Computed values

At the r²SCAN+rVV10 level, IrZrHf in No. 69 shows a V/N of 19.9 Å³/atom.

At the r²SCAN level, SrPt in P63/mmc shows a V/N of 27.6 Å³/atom.

At the r²SCAN+D4 level, ZrTe2Br5 in No. 12 shows a V/N of 35.0 Å³/atom.

According to r²SCAN, ZnNiLiSi in No. 216 has a V/N of 11.6 Å³/atom.

At the r²SCAN+rVV10 level, NaBP2O7 in No. 39 shows a V/N of 14.3 Å³/atom.

According to r²SCAN+D4, Sc2O2ICl in No. 25 has a V/N of 20.9 Å³/atom.

At the r²SCAN level, layered LiCoO2 in R-3m shows a V/N of 7.9 Å³/atom. As measured, it has a volume of 8.06 Å³/atom (diffraction).

According to r²SCAN, ordered Sr0.5Ca0.5Al2 in No. 216 has a V/N of 22.4 Å³/atom.

At the r²SCAN+rVV10 level, RaCaBi in I4/mmm shows a V/N of 41.0 Å³/atom.

At the r²SCAN+rVV10 level, CrVO4-type InPO4 in No. 63 shows a V/N of 12.0 Å³/atom. As measured, it has a volume of 11.75 Å³/atom (diffraction).

At the r²SCAN+rVV10 level, VO4Cl in No. 4 shows a V/N of 13.3 Å³/atom.

At the r²SCAN+rVV10 level, PdK2H5 in No. 123 shows a V/N of 16.1 Å³/atom.

At the GGA-PBEsol level, OsRu2NbY2 in No. 123 shows a V/N of 17.8 Å³/atom.

At the GGA-PBE level, AlZr2 in No. 139 shows a V/N of 20.8 Å³/atom.

At the GGA-PBE level, LiNa2Sb in No. 194 shows a V/N of 26.1 Å³/atom.

According to r²SCAN, Au3MgLi2 in No. 164 has a V/N of 15.8 Å³/atom.

At the r²SCAN level, HgGaF4 in P-1 shows a V/N of 15.4 Å³/atom.

According to r²SCAN+rVV10, Ba4(O2)Br6 in P63mc has a V/N of 31.3 Å³/atom.

At the r²SCAN+rVV10 level, MoPbO4 in No. 125 shows a V/N of 14.6 Å³/atom. When MoPbO4 (I41/a) is measured, the volume is 14.90 Å³/atom (diffraction).

According to r²SCAN+rVV10, ThLa3 in No. 223 has a V/N of 34.1 Å³/atom.

At the r²SCAN+D4 level, HfTi2Se3S3 in R3 shows a V/N of 22.1 Å³/atom.

At the r²SCAN level, Rb3CN4Br in No. 1 shows a V/N of 24.0 Å³/atom.

At the GGA-PBEsol level, ScMgPtIn in F-43m shows a V/N of 17.9 Å³/atom.

At the r²SCAN+rVV10 level, InSb5 in No. 71 shows a V/N of 28.6 Å³/atom.